First-principles data

Q: What does optB88-vdW give for CsCl-type NbRu?
A: The volume per atom is 16.0 A^3/atom.
In experiments on it, the volume is 16.14 Å³/atom (diffraction).

Task: estimate the PBEsol result for an atomically thin sheet of ClIn2Sb.
Answer: calculated E_g^dir 1.280 eV